Within DFT (PBEsol), monoclinic Fe$_9$CoPtPd [Pm, no. 6] (+0.8% axial strain in the [001] direction) is found to have an average DOS within approximately ±0.4 eV of the Fermi level of 0.845 states/eV per atom, a spin polarization around the Fermi energy of -41.73 %, a maximum atom-resolved spin moment of 2.747 μ_B, a ΔE vs. the undeformed cell of 0.302 meV/atom and a uniaxial stress (tension positive) of 1.075 GPa.
Co3S4 [Fd-3m] was studied in DFT-LDA, where its average DOS within approximately ±0.4 eV of the Fermi level equals 0.601 states/eV per atom.
In the lab, unstrained YFe3 (R-3m) shows an ordered moment of 1.77 μB (polycrystal, for Fe, 2 K, mean over Fe sites). Within DFT (PBEsol), rhombohedral YFe$_3$ [R$\bar{3}$m, no. 166] ((0001) biaxial strain, ε = +2%) is found to have an average DOS within approximately ±0.4 eV of the Fermi level of 1.040 states/eV per atom, a spin polarization around the Fermi energy of -11.63 %, a maximum atom-resolved spin moment of 1.994 μ_B, a ΔE vs. the undeformed cell of 7.664 meV/atom and an average in-plane normal stress (+ tensile, − compressive) of 4.105 GPa.
orthorhombic WVO$_4$ [Immm, no. 71] was studied in rSCAN, where its average DOS within approximately ±0.4 eV of the Fermi level equals 0.368 states/eV per atom, its spin polarization around the Fermi energy equals 2.20 % and its maximum atom-resolved spin moment equals 1.513 μ_B.
In the lab, AgMn3N (Pm-3m) shows an ordered moment of 3.1 μB (powder, for Mn, 4.2 K, neutron diffraction). Within DFT (PBE), AgMn3N [P-4m2] is found to have an average DOS within approximately ±0.4 eV of the Fermi level of 0.788 states/eV per atom and a maximum atom-resolved spin moment of 3.198 μ_B.
TiVO4 [P-421m] (-3% uniaxial strain along [001], other dimensions held) was studied in DFT (PBEsol), where its average DOS within approximately ±0.4 eV of the Fermi level equals 0.387 states/eV per atom, its spin polarization around the Fermi energy equals 72.04 %, its maximum atom-resolved spin moment equals 0.685 μ_B and its uniaxial stress (tension positive) equals -15.01 GPa.
monoclinic Co$_2$Ni$_3$Si$_{10}$ [C2/m, no. 12] was studied in DFT (PBE), where its average DOS within approximately ±0.4 eV of the Fermi level equals 0.184 states/eV per atom.
Pt8In2As [P4/mmm] was studied in rev-vdW-DF2, where its average DOS within approximately ±0.4 eV of the Fermi level equals 0.411 states/eV per atom.
monoclinic Ta$_2$Nb$_3$TiC$_6$ [Pm, no. 6] (-2.4% axial strain in the [010] direction) was studied in DFT (PBEsol), where its average DOS within approximately ±0.4 eV of the Fermi level equals 0.333 states/eV per atom, its ΔE vs. the undeformed cell equals 10.79 meV/atom and its uniaxial stress (tension positive) equals -13.19 GPa.
orthorhombic SnGeSi [Pmm2, no. 25] (-1.5% axial strain in the [001] direction) was studied in SCAN, where its average DOS within approximately ±0.4 eV of the Fermi level equals 0.077 states/eV per atom, its ΔE vs. the undeformed cell equals 1.424 meV/atom and its uniaxial stress (tension positive) equals -1.217 GPa.
Within DFT (PBE), trigonal HfTa$_5$C$_6$ [P$\bar{3}$m1, no. 164] is found to have an average DOS within approximately ±0.4 eV of the Fermi level of 0.296 states/eV per atom.
Within WC, tetragonal NbNi$_9$Ga$_2$ [P4/mmm, no. 123] ((001) biaxial strain, ε = -1%) (remark: doubtful: the average over energy may be far from the value at the Fermi level itself, and can even change the other way) is found to have an average DOS within approximately ±0.4 eV of the Fermi level of 0.533 states/eV per atom.
monoclinic NiPtCd$_2$Al$_8$ [P2/m, no. 10] ((001) biaxial strain, ε = +1.5%) was studied in r2SCAN meta-GGA, where its average DOS within approximately ±0.4 eV of the Fermi level equals 0.296 states/eV per atom.
hexagonal Ti$_{12}$In$_2$SnSi [P$\bar{6}$m2, no. 187] was studied in DFT (PBEsol), where its average DOS within approximately ±0.4 eV of the Fermi level equals 1.122 states/eV per atom.
Within optB88-vdW, orthorhombic PtNiGe [Pmn2$_1$, no. 31] is found to have an average DOS within approximately ±0.4 eV of the Fermi level of 0.305 states/eV per atom.
Fe3Co4PtNi4 [Pmm2] was studied in DFT (PBEsol), where its average DOS within approximately ±0.4 eV of the Fermi level equals 0.887 states/eV per atom, its spin polarization around the Fermi energy equals -40.87 % and its maximum atom-resolved spin moment equals 2.742 μ_B.
Within r2SCAN meta-GGA, trigonal ZrTaW$_4$N$_6$ [P3m1, no. 156] ((0001) biaxial strain, ε = +1.5%) is found to have an average DOS within approximately ±0.4 eV of the Fermi level of 0.431 states/eV per atom.
Ta3Si3C5 [Cm] was studied in MS2, where its average DOS within approximately ±0.4 eV of the Fermi level equals 0.178 states/eV per atom.
hexagonal LiZnC$_{12}$ [P6/mmm, no. 191] (+1.6% biaxial (11$\bar{2}$0) strain at constant perpendicular cell length) was studied in r2SCAN meta-GGA, where its average DOS within approximately ±0.4 eV of the Fermi level equals 0.128 states/eV per atom.
Within DFT-LDA, TiSiGe [C2/m] is found to have an average DOS within approximately ±0.4 eV of the Fermi level of 0.312 states/eV per atom.
Within r2SCAN meta-GGA, TaNbMo2Al12 [Pmmm] (-1.2% uniaxial strain along [100]) is found to have an average DOS within approximately ±0.4 eV of the Fermi level of 0.344 states/eV per atom, a ΔE vs. the undeformed cell of 0.914 meV/atom and a uniaxial stress (tension positive) of -1.746 GPa.
tetragonal BaSrRuTiO$_6$ [P4/nmm, no. 129] was studied in DFT-LDA, where its average DOS within approximately ±0.4 eV of the Fermi level equals 0.364 states/eV per atom, its spin polarization around the Fermi energy equals 3.93 % and its maximum atom-resolved spin moment equals 0.298 μ_B.
Co2NiPt2CuAl6 [Pmm2] was studied in DFT (PBEsol), where its average DOS within approximately ±0.4 eV of the Fermi level equals 0.377 states/eV per atom.
tetragonal Fe$_2$Ni$_3$Zn [P4/mmm, no. 123] was studied in MS2, where its average DOS within approximately ±0.4 eV of the Fermi level equals 0.556 states/eV per atom, its spin polarization around the Fermi energy equals -40.30 % and its maximum atom-resolved spin moment equals 2.767 μ_B.